{"compound": "GaAl5P6", "space_group": "P3m1", "method": "PBEsol", "remark": "without LO-TO splitting", "highest zone-center phonon frequency [cm-1]": 476}
{"compound": "Co2AlGe2", "space_group": "P-3m1, no. 164", "method": "vdW-DF2", "remark": "without LO-TO splitting", "highest zone-center phonon frequency [cm-1]": 289}
{"compound": "LaInSi2", "space_group": "P-3m1", "method": "PBEsol", "remark": "without LO-TO splitting", "highest zone-center phonon frequency [cm-1]": 311}
{"compound": "Ga2Se2Te", "space_group": "Immm, no. 71", "method": "HSE06", "remark": "without LO-TO splitting", "highest zone-center phonon frequency [cm-1]": 234}
{"compound": "ZrPt8", "space_group": "I4/mmm", "method": "PBEsol", "remark": "without LO-TO splitting", "highest zone-center phonon frequency [cm-1]": 213}
{"compound": "PdAgO2", "space_group": "Pmmm, no. 47", "system": "-1% isotropic strain within the (001) plane", "method": "BEEF-vdW", "remark": "without LO-TO splitting", "highest zone-center phonon frequency [cm-1]": 503}
{"compound": "HfVTi2N4", "space_group": "Cmmm, no. 65", "method": "PBEsol", "remark": "without LO-TO splitting", "highest zone-center phonon frequency [cm-1]": 626}
{"compound": "La4NiAl3", "space_group": "Pmm2, no. 25", "system": "at the lattice parameters of La4NiGa3", "method": "PBEsol", "remark": "without LO-TO splitting", "highest zone-center phonon frequency [cm-1]": 366}
{"compound": "Ta3W5", "space_group": "Im-3m", "method": "r²SCAN", "remark": "without LO-TO splitting", "highest zone-center phonon frequency [cm-1]": 212}
{"compound": "ScTi3N4", "space_group": "Cmmm, no. 65", "method": "PBEsol", "remark": "without LO-TO splitting", "highest zone-center phonon frequency [cm-1]": 650}
{"compound": "MnP-type NiSi", "space_group": "Pnma, no. 62", "measured": "NiSi (Pnma): highest zone-centre phonon = 398 cm⁻¹ (film, Raman scattering at room temperature)", "method": "PET-OMAD-S (machine-learned potential)", "remark": "without LO-TO splitting", "highest zone-center phonon frequency [cm-1]": 409}
{"compound": "CoCu2In2", "space_group": "P3m1", "system": "at 4 GPa", "method": "PBEsol", "remark": "without LO-TO splitting", "highest zone-center phonon frequency [cm-1]": 240}
{"compound": "SrRhGa6", "space_group": "P4/mmm", "method": "PET-MAD-S 1.6 (machine-learned potential)", "remark": "without LO-TO splitting", "highest zone-center phonon frequency [cm-1]": 239}
{"compound": "Nb2PdSi2", "space_group": "Immm, no. 71", "system": "-1.5% [100] uniaxial strain", "method": "HSE06", "remark": "without LO-TO splitting", "highest zone-center phonon frequency [cm-1]": 502}
{"compound": "HfMoZn4", "space_group": "F-43m, no. 216", "method": "PBEsol", "remark": "without LO-TO splitting", "highest zone-center phonon frequency [cm-1]": 335}
{"compound": "Ba2O5I", "space_group": "C2, no. 5", "system": "at the lattice parameters of Sr2O5I", "method": "r²SCAN", "remark": "without LO-TO splitting", "highest zone-center phonon frequency [cm-1]": 713}
{"compound": "ZrCoZn", "space_group": "Cmcm", "system": "+0.8% uniaxial strain along [001]", "method": "PBEsol", "remark": "without LO-TO splitting", "highest zone-center phonon frequency [cm-1]": 260}
{"compound": "Ge3SeS5", "space_group": "P3m1, no. 156", "system": "at the lattice parameters of Pt3SeS5", "method": "rVV10", "remark": "without LO-TO splitting", "highest zone-center phonon frequency [cm-1]": 324}
{"compound": "ScGa2Al2N5", "space_group": "R3m, no. 160", "system": "-0.5% isotropic strain within the (0001) plane", "method": "PET-OMat-S (machine-learned potential)", "remark": "without LO-TO splitting", "highest zone-center phonon frequency [cm-1]": 762}
{"compound": "In7PAs6", "space_group": "R3m, no. 160", "system": "+2% strain along the [11-20] axis, no transverse cell relaxation", "method": "SevenNet-0+D3(BJ) (machine-learned potential)", "remark": "without LO-TO splitting", "highest zone-center phonon frequency [cm-1]": 306}
{"compound": "TaPt3", "space_group": "Pm-3m", "method": "HSE06", "remark": "without LO-TO splitting", "highest zone-center phonon frequency [cm-1]": 159}
{"compound": "BiSCl", "space_group": "P3m1, no. 156", "method": "vdW-DF3-opt1", "remark": "without LO-TO splitting", "highest zone-center phonon frequency [cm-1]": 263}
{"compound": "Pb2SnS2Te", "space_group": "P3m1", "method": "r²SCAN", "remark": "without LO-TO splitting", "highest zone-center phonon frequency [cm-1]": 222}
{"compound": "Tl2NaInF6", "space_group": "I4/m, no. 87", "method": "LDA", "remark": "without LO-TO splitting", "highest zone-center phonon frequency [cm-1]": 512}